First-principles data

| compound | space group | case | experiment | method | result |
|---|---|---|---|---|---|
| TiBr3 | - | 2D sheet, biaxially strained in plane by +0.75% | - | DFT-LDA | largest single-site spin moment (m_max) 0.837 μB; E_strained − E_unstrained 0.511 meV atom⁻¹; mean normal membrane stress (tension positive) 0.323 N/m |
| ZnSeO3 | Pbca | +1.5% [100] uniaxial strain | unstrained ZnSeO3 (Pbca): volume 13.40 Å³/atom (diffraction) | DFT (PBEsol) | V/N 13.6 Å³/atom |
| ZrPtSe4 | - | 2D sheet | - | DFT (PBEsol) | electron affinity χ 4.72 eV |
| Ge2N2O | Imm2 | - | - | DFT (PBEsol) | electron effective mass 0.33 m_e |